MgCdSSe [Pmn21, #31]; r2SCAN+rVV10; calculated minimum direct band gap: 1.928 eV
BeHgZn2S4(11-20) [R3m, #160], d_slab = 7.5 Å; HSE06; calculated minimum direct band gap: 2.948 eV
Mg2ZnO3(1 0 0) [Cmc21, #36], d_slab = 14.7 Å; HSEsol; calculated minimum direct band gap: 4.071 eV
Sn2Ge3Se2Te3 [R3m], (11-20) surface, 4.2 Å film; r2SCAN; calculated minimum direct band gap: 1.090 eV
Cd2Zn3S4Se(1 0 0) [Imm2, #44], d_slab = 5.9 Å; HISS; calculated minimum direct band gap: 3.205 eV
BaGaAlTe4, (100)-oriented film, thickness t ≈ 8 Å (ordered-cell indices); HSEsol; calculated minimum direct band gap: 2.301 eV
ordered GaP0.75Sb0.25(1 0 0) [I-42m, #121], d_slab = 11.2 Å; r2SCAN; calculated minimum direct band gap: 0.502 eV
SrAg2S2(0001) [P-3m1, #164], d_slab = 6.9 Å; HSE06; calculated minimum direct band gap: 1.992 eV
Al2PSb [I-42d], (110) surface, 10.3 Å film; BEEF-vdW; calculated minimum direct band gap: 1.166 eV
anatase-type TaNO(1 1 0), d_slab = 9.7 Å; HSEsol+SOC; calculated minimum direct band gap: 3.128 eV [experiment: bulk TaNO (C2/m): smallest direct gap = 2.59 eV (powder, optical)]
Na2LiCoH6(11-20) [P-3m1, #164], d_slab = 5.0 Å; HISS; calculated minimum direct band gap: 4.912 eV
InGaBi2 [I-42d], (110) surface, 4.6 Å film; LDA; calculated minimum direct band gap: 1.075 eV